Within DFT (PBEsol), TiNb4N5 [C2/m, no. 12] (pressurized to 6 GPa) is found to have a density of states N(E) averaged over approximately E_F ± 0.2 eV of 0.404 states/eV per atom.

PbCdS2 [P4/mmm] was studied in r²SCAN+SOC, where its density of states N(E) averaged over approximately E_F ± 0.2 eV equals 0.114 states/eV per atom.

Within SCAN+rVV10, Hf2NbGa2 [P4/mbm] (on the lattice of Ta2NbGa2) is found to have a density of states N(E) averaged over approximately E_F ± 0.2 eV of 0.734 states/eV per atom.

Within hybrid DFT (HSE06), Sc4AsS4 [C2/m, no. 12] (+4.5% axial strain along [100] at fixed cross-section) is found to have a density of states N(E) averaged over approximately E_F ± 0.2 eV of 0.237 states/eV per atom.

Within DFT (PBEsol), Cu3Ag [Pm-3m, no. 221] (constrained to the Pt3Ag lattice) is found to have a density of states N(E) averaged over approximately E_F ± 0.2 eV of 0.370 states/eV per atom and a mean Fermi speed of 8.921 10⁵ m/s.

Within rev-vdW-DF2, TiMn2Te6 [C2/m, no. 12] (strained +3% in shear between [010] and [001]) is found to have a density of states N(E) averaged over approximately E_F ± 0.2 eV of 0.570 states/eV per atom, a DOS spin polarization near E_F of -46.41 %, a maximum spin magnetic moment on a single atom of 2.664 μ_B, a ΔE vs. the undeformed cell of 1.296 meV per atom and a τ_shear of 0.535 GPa.

Within r²SCAN+SOC, MgTaCo2 [Fm-3m, no. 225] is found to have a density of states N(E) averaged over approximately E_F ± 0.2 eV of 0.354 states/eV per atom, a maximum spin magnetic moment on a single atom of 0.824 μ_B and a magnitude of the largest atomic orbital magnetic moment of 0.029 μ_B.

TiCr2S6 [C2/m] (+1.5% uniaxial strain along [010]) was studied in DFT-LDA, where its density of states N(E) averaged over approximately E_F ± 0.2 eV equals 0.466 states/eV per atom, its DOS spin polarization near E_F equals 64.53 % and its maximum spin magnetic moment on a single atom equals 2.633 μ_B.

Ni3Au4 [I4/mmm, no. 139] was studied in DFT (r2SCAN), where its density of states N(E) averaged over approximately E_F ± 0.2 eV equals 0.750 states/eV per atom, its DOS spin polarization near E_F equals -31.14 % and its maximum spin magnetic moment on a single atom equals 0.668 μ_B.

Rh4InAl3 [P4/mmm] (-1% biaxial strain in the (001) plane) was studied in DFT-LDA, where its density of states N(E) averaged over approximately E_F ± 0.2 eV equals 0.315 states/eV per atom.

Sr2Pt3LiSb4 [P-4m2] was studied in MS1, where its density of states N(E) averaged over approximately E_F ± 0.2 eV equals 0.345 states/eV per atom.

YAg3Al2 [Cmmm] was studied in BEEF-vdW, where its density of states N(E) averaged over approximately E_F ± 0.2 eV equals 0.420 states/eV per atom.

Within DFT (PBEsol), ScSnH5 [Immm, no. 71] is found to have a density of states N(E) averaged over approximately E_F ± 0.2 eV of 0.127 states/eV per atom.

Heusler NbCo2Al [Fm-3m, no. 225] (-1.5% axial strain along [001] at fixed cross-section) was studied in LDA+SOC, where its density of states N(E) averaged over approximately E_F ± 0.2 eV equals 0.798 states/eV per atom, its maximum spin magnetic moment on a single atom equals 0.787 μ_B and its magnitude of the largest atomic orbital magnetic moment equals 0.029 μ_B. Measurements on unstrained NbCo2Al (Fm-3m) find an ordered moment of 0.67 μB (for Co).

Within MS1, Ni2Sn3 [P-3m1, no. 164] is found to have a density of states N(E) averaged over approximately E_F ± 0.2 eV of 0.522 states/eV per atom.

Within DFT (PBEsol), AuCuIn2Pb4 [P3m1, no. 156] (constrained to the AuCuIn2Sn4 lattice) (remark: doubtful) is found to have a density of states N(E) averaged over approximately E_F ± 0.2 eV of 0.360 states/eV per atom.